Computed values

tetragonal Ni$_{7}$FeO$_{8}$ (space group I4/mmm), neutral nickel vacancy defect, Ni-rich conditions
functional: r2SCAN+U
formation enthalpy: 0.39 eV

hexagonal AgIn$_{8}$GaAl$_{6}$O$_{24}$ (space group P$\bar{6}$m2), oxygen vacancy defect
functional: the study of a defect (r2SCAN, against HSE06's band edges, with one trapped carrier's self-interaction removed)
defect formation energy at mid-gap under the most favorable growth conditions: 1.39 eV

clinoenstatite (magnesium metasilicate) (space group P2$_{1}$/c)
functional: r²SCAN
G: 79 GPa
modulus of elasticity in tension: 192 GPa
experimental value: MgSiO3 (enstatite, orthorhombic pyroxene): shear modulus 75.7 GPa (298 K, isotropic average); MgSiO3 (phase not stated): Young's modulus 90 GPa (ceramic)

Sr3GeN3 (space group R-3)
functional: r²SCAN
calculated VBM–CBM gap: 0.43 eV

PtSi15O32 (space group C2)
functional: r2SCAN0
formation energy per atom: -2.74 eV/atom

orthorhombic LiNiAu$_{6}$(101) slab (space group Pmmm)
functional: RPBE
RPBE-calculated hydrogen adsorption energy ΔE_H*: 0.05 eV

monoclinic CsGa$_{4}$O(OH)$_{3}$F$_{8}$ (space group Cm), gap: G0W0, wavelength: 589, thickness: 500
functional: G0W0@r2SCAN
calculated G0W0 band gap used for the scissor correction of the spectrum: 6.56 eV

rhombohedral TiNbN$_{2}$ (space group R$\bar{3}$m)
functional: r²SCAN
formation energy per atom: -1.54 eV/atom

monoclinic Sc$_{3}$Zr$_{8}$WN$_{12}$ (space group C2/m)
functional: r²SCAN
density: 7.21 g cm⁻³
atomisation energy per atom: 6.99 eV/atom
DOS at E$_{F}$: 0.333 per eV per atom

rhombohedral ZnAlAsSe (space group R3m)
functional: the study of doping limits (r2SCAN+rVV10, against HSE06's band edges)
p-type dopability limit above the valence band edge: 0.36 eV
n-type Fermi-level limit below E$_{C}$: 0.58 eV
min(n-type doping limit below CBM, p-type doping limit above VBM): 0.36 eV

tetragonal cobalt(II) telluride (space group P4/nmm)
functional: LDA
mean atomic volume: 19.5 Å³/atom

rhombohedral NdHoB$_{2}$N$_{4}$ (space group R32)
functional: TASK
remark: 4f levels left out
excess of the minimum direct energy gap over E$_{g}$ (DFT, TASK functional): 0.13 eV

orthorhombic Ba$_{6}$SrCuSn$_{8}$O$_{24}$ (space group Amm2)
functional: r2SCANh
remark: the magnetic order is undecided
maximum on-site magnetic moment: 0.68 μ_B
net magnetization: 0.02 T
magnetic energy difference ΔE = E$_{other}$ − E$_{FM}$ (lowest-energy other order): 0.0 meV per magnetic atom

hexagonal Ta$_{5}$Os$_{8}$Ir$_{27}$ (space group P$\bar{6}$m2)
functional: r²SCAN
formation energy per atom: -0.30 eV/atom

GaAl2P3 (space group Cmc21), interstitial H
functional: r²SCAN
binding energy (BE) of one additional H atom: -1.96 eV
effective volume of one added hydrogen atom: 10.6 Å^3
net cell magnetic moment change ΔM for one added H atom: 1 μ_B

orthorhombic La$_{2}$Cu$_{2}$Ge$_{3}$ (space group Cmcm)
functional: r²SCAN
B$_{0}$: 89 GPa

Sr7Bi2Sn23O32 (space group P1)
functional: r²SCAN
density: 5.90 g cm⁻³
energy relative to competing phases: 119 meV per atom

half-Heusler TiIrAs(331) slab (space group F$\bar{4}$3m)
functional: r²SCAN
remark: may be polar
γ$_{surf}$: 1.98 J/m2

orthorhombic PdPt$_{2}$Cu(201) slab (space group Cmmm)
functional: r²SCAN
γ$_{surf}$: 1.61 J/m2

Ga2Te3 (space group C2221)
functional: r2SCAN+rVV10
density: 5.61 g cm⁻³
energy relative to competing phases: 13 meV per atom
atomisation energy per atom: 3.08 eV/atom
experimental value: Ga2Te3 (F-43m): cohesive energy 3.04 eV per atom (heats of formation); Ga2Te3 (α, F-43m): density 5.57 g/cm³ (300 K)

half-Heusler ErPdSb
functional: HSE
remark: 4f levels left out
calculated VBM–CBM gap: 0.42 eV
experimental value: band gap 0.28 eV (polycrystal, Arrhenius slope of high-temperature resistivity)

cubic Sr$_{3}$Ru$_{4}$Sn$_{13}$ (space group Pm$\bar{3}$n)
functional: r²SCAN
net spin moment: 0.00 μ_B/atom

trigonal Fe$_{2}$Co$_{3}$Ga (space group P$\bar{3}$m1)
functional: r²SCAN
density: 8.67 g cm⁻³
atomisation energy per atom: 4.64 eV/atom
DOS at E$_{F}$: 0.189 per eV per atom

trigonal Ca$_{3}$Ag$_{2}$Sn$_{2}$P$_{4}$ (space group P$\bar{3}$m1), neutral silver vacancy defect, Ag-rich conditions
functional: r2SCAN+rVV10
formation enthalpy: -0.09 eV

SrO (space group P-3m1)
functional: r²SCAN
mean atomic volume: 17.1 Å³/atom
experimental value: SrO (Fm-3m): volume 17.19 Å³/atom (298 K, diffraction)

tetragonal Ba$_{8}$Ag$_{2}$As$_{2}$Se$_{3}$S (space group P$\bar{4}$m2)
functional: r²SCAN
mean atomic volume: 37.4 Å³/atom

tetragonal CuMg$_{4}$O$_{5}$ (space group I4/m)
functional: r2SCAN+U
maximum on-site magnetic moment: 0.70 μ_B
net magnetization: 0.00 T
magnetic energy difference ΔE = E$_{other}$ − E$_{FM}$ (lowest-energy other order): -24 meV per magnetic atom

RbK₃PO₃N (space group P2₁3)
functional: r²SCAN
G: 5 GPa
modulus of elasticity in tension: 14 GPa

SrO2 (space group I4/mmm)
functional: r²SCAN
electronic part of the relative permittivity at the r²SCAN level: 3.10

monoclinic AgCoSbTe$_{3}$ (space group P2$_{1}$)
functional: r2SCAN+rVV10
net spin moment: 0.00 μ_B/atom

triclinic Ni$_{3}$Pd$_{2}$Au(001) slab (space group P$\bar{1}$)
functional: r²SCAN
γ$_{surf}$: 1.22 J/m2

Zr3Si2As4 (space group Pnma)
functional: r²SCAN
B$_{0}$: 122 GPa